GFN1-xTB (tight binding) run on In₃Al₂P₅ in Imm2 finished: isotropic shear modulus μ (Hill approximation) = 29.55 GPa, isotropic Young's modulus in the Voigt–Reuss–Hill (VRH) scheme = 77.62 GPa, isotropic Poisson ratio (VRH) = 0.314, theoretical Vickers hardness (Hv, empirical model) = 4.461 GPa, speed of sound (longitudinal, polycrystalline) = 5.358 km s⁻¹, polycrystalline transverse sound velocity = 2.792 km s⁻¹
PET-OMAD-S (machine-learned potential) run on AgZr6Sn in P-6m2 finished: isotropic shear modulus μ (Hill approximation) = 32.83 GPa, isotropic Young's modulus in the Voigt–Reuss–Hill (VRH) scheme = 88.90 GPa, elastic stiffness c11 = 143.6 GPa, elastic stiffness c12 = 92.83 GPa, elastic stiffness c13 = 68.63 GPa, elastic stiffness c33 = 165.3 GPa
PBEsol run on CsScS₂ in P6₃/mmc finished: isotropic shear modulus μ (Hill approximation) = 30.76 GPa, isotropic Young's modulus in the Voigt–Reuss–Hill (VRH) scheme = 76.83 GPa, elastic stiffness c11 = 88.03 GPa, elastic stiffness c12 = 30.49 GPa, elastic stiffness c13 = 28.42 GPa
r2SCAN run on LiCaScF₆ in P3 finished: isotropic shear modulus μ (Hill approximation) = 45.60 GPa, isotropic Young's modulus in the Voigt–Reuss–Hill (VRH) scheme = 118.2 GPa, elastic stiffness c11 = 143.8 GPa, elastic stiffness c12 = 67.20 GPa, elastic stiffness c13 = 74.38 GPa
EAM (force field) run on WNiCuAl in F-43m finished: isotropic shear modulus μ (Hill approximation) = 44.52 GPa, isotropic Young's modulus in the Voigt–Reuss–Hill (VRH) scheme = 120.8 GPa, elastic stiffness c11 = 168.2 GPa, elastic stiffness c12 = 127.0 GPa, elastic stiffness c44 = 74.18 GPa, isotropic Poisson ratio (VRH) = 0.357
MACE-MPA-0 (machine-learned potential) run on Sc₃InO₆ in R-3 finished: isotropic shear modulus μ (Hill approximation) = 69.06 GPa, isotropic Young's modulus in the Voigt–Reuss–Hill (VRH) scheme = 181.0 GPa, elastic stiffness c11 = 257.4 GPa, elastic stiffness c12 = 103.5 GPa, elastic stiffness c13 = 119.6 GPa, elastic stiffness c33 = 231.8 GPa
SevenNet-l3i5 (machine-learned potential) run on Cu2InN in R-3m finished: isotropic shear modulus μ (Hill approximation) = 14.11 GPa, isotropic Young's modulus in the Voigt–Reuss–Hill (VRH) scheme = 40.41 GPa, elastic stiffness c11 = 114.5 GPa, elastic stiffness c12 = 93.15 GPa, elastic stiffness c13 = 87.82 GPa, elastic stiffness c33 = 120.1 GPa
PET-MAD-S 1.6 (machine-learned potential) run on Ba2SbH in P4/nmm finished: isotropic shear modulus μ (Hill approximation) = 21.46 GPa, isotropic Young's modulus in the Voigt–Reuss–Hill (VRH) scheme = 52.22 GPa, elastic stiffness c11 = 61.52 GPa, elastic stiffness c12 = 13.14 GPa, elastic stiffness c13 = 12.19 GPa, elastic stiffness c33 = 80.00 GPa
PET-OMAD-S (machine-learned potential) run on CdRu₂Al₃ in P4/mmm finished: isotropic shear modulus μ (Hill approximation) = 75.82 GPa, isotropic Young's modulus in the Voigt–Reuss–Hill (VRH) scheme = 193.3 GPa, elastic stiffness c11 = 261.7 GPa, elastic stiffness c12 = 100.0 GPa, elastic stiffness c13 = 105.3 GPa, elastic stiffness c33 = 168.8 GPa
CHGNet 0.3.0 (machine-learned potential) run on OsAlO4 in P21/c finished: isotropic shear modulus μ (Hill approximation) = 63.32 GPa, isotropic Young's modulus in the Voigt–Reuss–Hill (VRH) scheme = 170.1 GPa, isotropic Poisson ratio (VRH) = 0.343, speed of sound (longitudinal, polycrystalline) = 5.892 km s⁻¹, polycrystalline transverse sound velocity = 2.882 km s⁻¹, elastic-constant Debye temperature TD = 444.2 K
r2SCAN run on zincblende SiGe, pressurized to 3 GPa finished: isotropic shear modulus μ (Hill approximation) = 66.28 GPa, isotropic Young's modulus in the Voigt–Reuss–Hill (VRH) scheme = 162.1 GPa, elastic stiffness c11 = 162.4 GPa, elastic stiffness c12 = 65.02 GPa, elastic stiffness c44 = 81.50 GPa
PET-OMAD-S (machine-learned potential) run on Be₄Zn₂S₃Se₃ in P3m1 finished: isotropic shear modulus μ (Hill approximation) = 44.03 GPa, isotropic Young's modulus in the Voigt–Reuss–Hill (VRH) scheme = 111.1 GPa, elastic stiffness c11 = 135.4 GPa, elastic stiffness c12 = 51.47 GPa, elastic stiffness c13 = 36.68 GPa, elastic stiffness c33 = 179.4 GPa
SevenNet-0 (machine-learned potential) run on CsPdI₃ in C2/m (remark: doubtful: it relaxed to a cell whose proportions differ from the given one's by over 8%) finished: isotropic shear modulus μ (Hill approximation) = 1.83 GPa, isotropic Young's modulus in the Voigt–Reuss–Hill (VRH) scheme = 5.04 GPa, isotropic Poisson ratio (VRH) = 0.380, speed of sound (longitudinal, polycrystalline) = 1.500 km s⁻¹, polycrystalline transverse sound velocity = 0.661 km s⁻¹, elastic-constant Debye temperature TD = 60.59 K
PBEsol run on cubic Mg₂Sn finished: isotropic shear modulus μ (Hill approximation) = 29.02 GPa, isotropic Young's modulus in the Voigt–Reuss–Hill (VRH) scheme = 71.47 GPa, elastic stiffness c11 = 80.79 GPa, elastic stiffness c12 = 26.09 GPa, elastic stiffness c44 = 30.19 GPa, highest Γ-point phonon frequency of the simulation cell = 286.1 cm^-1 [expt.: shear modulus = 34.2 GPa (single crystal, isotropic average of measured single-crystal elastic constants), C11 = 82.4 GPa (300 K), C12 = 20.8 GPa, C44 = 36.6 GPa]
PET-MAD-S 1.6 (machine-learned potential) run on LiInS₂ in P3m1 finished: isotropic shear modulus μ (Hill approximation) = 16.17 GPa, isotropic Young's modulus in the Voigt–Reuss–Hill (VRH) scheme = 43.91 GPa, elastic stiffness c11 = 96.51 GPa, elastic stiffness c12 = 47.14 GPa, elastic stiffness c13 = 25.06 GPa, elastic stiffness c33 = 83.06 GPa
MACE-MPA-0 (machine-learned potential) run on Ag2NiSi in P63/mmc finished: isotropic shear modulus μ (Hill approximation) = 36.93 GPa, isotropic Young's modulus in the Voigt–Reuss–Hill (VRH) scheme = 98.69 GPa, elastic stiffness c11 = 163.9 GPa, elastic stiffness c12 = 101.3 GPa, elastic stiffness c13 = 76.62 GPa, elastic stiffness c33 = 105.9 GPa
PET-OMAD-S (machine-learned potential) run on WMoPt₂ in Cmmm finished: isotropic shear modulus μ (Hill approximation) = 155.0 GPa, isotropic Young's modulus in the Voigt–Reuss–Hill (VRH) scheme = 395.6 GPa, isotropic Poisson ratio (VRH) = 0.277, speed of sound (longitudinal, polycrystalline) = 5.193 km s⁻¹, polycrystalline transverse sound velocity = 2.886 km s⁻¹, elastic-constant Debye temperature TD = 388.5 K
PBEsol run on BNbO₄ in F-43m finished: isotropic shear modulus μ (Hill approximation) = 35.00 GPa, isotropic Young's modulus in the Voigt–Reuss–Hill (VRH) scheme = 96.53 GPa, elastic stiffness c11 = 165.1 GPa, elastic stiffness c12 = 117.0 GPa, elastic stiffness c44 = 44.99 GPa
PET-MAD-S 1.6 (machine-learned potential) run on Cs₂K₂Cd₄As₃P in Cm finished: isotropic shear modulus μ (Hill approximation) = 19.68 GPa, isotropic Young's modulus in the Voigt–Reuss–Hill (VRH) scheme = 48.43 GPa, highest Γ-point phonon frequency of the simulation cell = 267.5 cm^-1, ΔE_mix vs. P-3m1 CsKCd₂P₂ and P-3m1 CsKCd₂As₂ = 2.426 meV atom⁻¹, isotropic Poisson ratio (VRH) = 0.230, speed of sound (longitudinal, polycrystalline) = 3.510 km s⁻¹
LDA run on ZnMoN2 in P63/mmc finished: isotropic shear modulus μ (Hill approximation) = 118.6 GPa, isotropic Young's modulus in the Voigt–Reuss–Hill (VRH) scheme = 313.9 GPa, elastic stiffness c11 = 558.5 GPa, elastic stiffness c12 = 218.2 GPa, elastic stiffness c13 = 152.1 GPa
SevenNet-0 (machine-learned potential) run on Ti₅MoCN₅ in P3m1 finished: isotropic shear modulus μ (Hill approximation) = 111.8 GPa, isotropic Young's modulus in the Voigt–Reuss–Hill (VRH) scheme = 295.9 GPa, elastic stiffness c11 = 427.7 GPa, elastic stiffness c12 = 189.8 GPa, elastic stiffness c13 = 224.3 GPa, elastic stiffness c33 = 375.5 GPa
PET-OMat-S (machine-learned potential) run on RbCsAgAu₃P₂ in Cm finished: isotropic shear modulus μ (Hill approximation) = 3.79 GPa, isotropic Young's modulus in the Voigt–Reuss–Hill (VRH) scheme = 10.85 GPa, highest Γ-point phonon frequency of the simulation cell = 421.8 cm^-1, ΔE_mix vs. I-4m2 RbCsAu₄P₂ and I-4m2 RbCsAg₄P₂ = -4.485 meV atom⁻¹, isotropic Poisson ratio (VRH) = 0.431, speed of sound (longitudinal, polycrystalline) = 2.299 km s⁻¹
rigid-ion Morse (force field) run on BaSrSi₈O₁₈ in P312 finished: isotropic shear modulus μ (Hill approximation) = 37.24 GPa, isotropic Young's modulus in the Voigt–Reuss–Hill (VRH) scheme = 101.5 GPa, highest Γ-point phonon frequency of the simulation cell = 1051 cm^-1, ΔE_mix vs. P-6c2 BaSi₄O₉ and P-6c2 SrSi₄O₉ = 0.715 meV atom⁻¹, isotropic Poisson ratio (VRH) = 0.362, speed of sound (longitudinal, polycrystalline) = 7.108 km s⁻¹
PET-OMAD-S (machine-learned potential) run on B20 NiSi in P213 finished: isotropic shear modulus μ (Hill approximation) = 40.57 GPa, isotropic Young's modulus in the Voigt–Reuss–Hill (VRH) scheme = 113.3 GPa, elastic stiffness c11 = 223.5 GPa, elastic stiffness c12 = 161.5 GPa, elastic stiffness c44 = 48.56 GPa, isotropic Poisson ratio (VRH) = 0.396 [expt.: NiSi (Pnma): Young's modulus = 132 GPa (average in polycrystalline thin film)]
PBEsol run on CsTaOCl₄ in C2 finished: isotropic shear modulus μ (Hill approximation) = 8.09 GPa, isotropic Young's modulus in the Voigt–Reuss–Hill (VRH) scheme = 19.45 GPa, isotropic Poisson ratio (VRH) = 0.202, speed of sound (longitudinal, polycrystalline) = 2.282 km s⁻¹, polycrystalline transverse sound velocity = 1.394 km s⁻¹, elastic-constant Debye temperature TD = 153.0 K
MACE-MPA-0 (machine-learned potential) run on MgYGaSn in Pmmm finished: isotropic shear modulus μ (Hill approximation) = 34.85 GPa, isotropic Young's modulus in the Voigt–Reuss–Hill (VRH) scheme = 86.87 GPa, isotropic Poisson ratio (VRH) = 0.246, speed of sound (longitudinal, polycrystalline) = 4.335 km s⁻¹, polycrystalline transverse sound velocity = 2.515 km s⁻¹, elastic-constant Debye temperature TD = 293.3 K
r2SCAN run on Ta₂HfNbC₂ in P-1 finished: isotropic shear modulus μ (Hill approximation) = 105.7 GPa, isotropic Young's modulus in the Voigt–Reuss–Hill (VRH) scheme = 273.5 GPa, ΔE_mix vs. C2/m TaNbC and C2/m TaHfC = -3.309 meV atom⁻¹, isotropic Poisson ratio (VRH) = 0.294, speed of sound (longitudinal, polycrystalline) = 5.364 km s⁻¹, polycrystalline transverse sound velocity = 2.895 km s⁻¹
rigid-ion Morse (force field) run on Sr6GeO8 in Fm-3m finished: isotropic shear modulus μ (Hill approximation) = 45.54 GPa, isotropic Young's modulus in the Voigt–Reuss–Hill (VRH) scheme = 114.2 GPa, elastic stiffness c11 = 152.8 GPa, elastic stiffness c12 = 39.68 GPa, elastic stiffness c44 = 39.40 GPa, isotropic Poisson ratio (VRH) = 0.254
PBEsol run on CaZnO₂ in P3₁21 finished: isotropic shear modulus μ (Hill approximation) = 17.12 GPa, isotropic Young's modulus in the Voigt–Reuss–Hill (VRH) scheme = 48.84 GPa, elastic stiffness c11 = 147.8 GPa, elastic stiffness c12 = 129.0 GPa, elastic stiffness c13 = 76.61 GPa
PBEsol run on Li₂ScGaSe₄ in I-4 finished: isotropic shear modulus μ (Hill approximation) = 10.43 GPa, isotropic Young's modulus in the Voigt–Reuss–Hill (VRH) scheme = 28.45 GPa, elastic stiffness c11 = 43.08 GPa, elastic stiffness c12 = 27.51 GPa, elastic stiffness c13 = 32.08 GPa
SevenNet-0 (machine-learned potential) run on Sn₂Ge₃Si₃ in Amm2 finished: isotropic shear modulus μ (Hill approximation) = 19.69 GPa, isotropic Young's modulus in the Voigt–Reuss–Hill (VRH) scheme = 53.16 GPa, isotropic Poisson ratio (VRH) = 0.350, theoretical Vickers hardness (Hv, empirical model) = 2.973 GPa, speed of sound (longitudinal, polycrystalline) = 4.356 km s⁻¹, polycrystalline transverse sound velocity = 2.093 km s⁻¹
MACE-MPA-0 (machine-learned potential) run on Cd₂Zn₅Te₇ in R3m finished: isotropic shear modulus μ (Hill approximation) = 16.81 GPa, isotropic Young's modulus in the Voigt–Reuss–Hill (VRH) scheme = 44.44 GPa, elastic stiffness c11 = 68.25 GPa, elastic stiffness c12 = 29.79 GPa, elastic stiffness c13 = 25.23 GPa, elastic stiffness c33 = 77.74 GPa